According to PET-MAD-S 1.6 (machine-learned potential), Ta2NbWO6 in Cm has a volume of 11 Å³ per atom. At the Stillinger-Weber (force field) level, Zn4Cd4S4Se3Te in Pm shows a volume of 24 Å³ per atom. At the r²SCAN level, Cs6OBr4 in R-3c shows a volume of 43 Å³ per atom. At the PET-MAD-S 1.6 (machine-learned potential) level, GeCSi6 in No. 8 shows a volume of 18 Å³ per atom. At the SevenNet-l3i5 (machine-learned potential) level, MnFe3Co4P4 in No. 6 shows a volume of 11 Å³ per atom. At the LDA level, Bi2Te2Se in No. 160 shows a volume of 30 Å³ per atom. At the MACE-MPA-0+D3(BJ) (machine-learned potential) level, ordered Hf0.5Zr0.5O2 in No. 11 shows a volume of 11 Å³ per atom. According to PET-OMat-S (machine-learned potential), MnCu in No. 166 (remark: not the ground state) has a volume of 12 Å³ per atom. At the GGA-PBEsol level, RuCoSi2 in No. 123 shows a volume of 11 Å³ per atom. According to SevenNet-l3i5 (machine-learned potential), WP2 in No. 36 has a volume of 15 Å³ per atom. As measured, it has a volume of 14.64 Å³/atom (diffraction). At the r²SCAN+rVV10 level, Bi4Sb2STe8 in No. 12 shows a volume of 33 Å³ per atom. At the GGA-PBE level, ordered Sn0.5Ge0.5 in No. 194 shows a volume of 25 Å³ per atom.